DFT results

Compound	Space group	measured	Theory	Calculated bandgap [eV]
AlCd2AgTe4	I-42m	-	DD-RSH-CAM with spin-orbit coupling	2.0
Bi4CaO9	Cmc2_1	-	HSE06	1.1
BaSbSe2F	P4/nmm	-	optB86b-vdW	0.1
zircon-type VScO4	-	optical gap 3.49 eV (77 K, lowest band of the luminescence excitation spectrum)	HSE06	4.2